## iron(II) pyroborate (Fe2B2O5) (No. 2)
r2SCAN+rVV10 results
calculated bandgap energy: 0.7 eV
experimental value: band gap = 3.6 eV (absorption edge from diffuse reflectance)

## CsCdAuS2 (No. 67), using the r2SCAN-rVV10 relaxed structure
LC-ωPBE results
calculated bandgap energy: 7.5 eV
experimental value: CsCdAuS2 (phase not stated): band gap = 3.0 eV

## hexagonal lanthanum oxysulphide (No. 164)
HSEsol results
calculated bandgap energy: 4.0 eV

## rhombohedral BiI3 (R-3), on the r2SCAN+rVV10 structure
DD-RSH-CAM with spin-orbit coupling results
calculated bandgap energy: 2.3 eV
experimental value: optical gap = 1.73 eV (298 K, optical absorption)